First-principles data

According to PBEsol+U, TiO₂ (space group P6₃/mmc, No. 194) (at 6 gigapascals) has a calculated band gap Eg of 3.9 eV. In experiments on TiO2 (anatase, I41/amd) at ambient pressure, the band gap is 3.2 eV.
According to HSE06+D3(BJ), TiTe2 (space group P63/mmc) has a calculated band gap Eg of 0.0 eV. When TiTe2 (P-3m1) is measured, the band gap is 0 eV (metallic, no gap).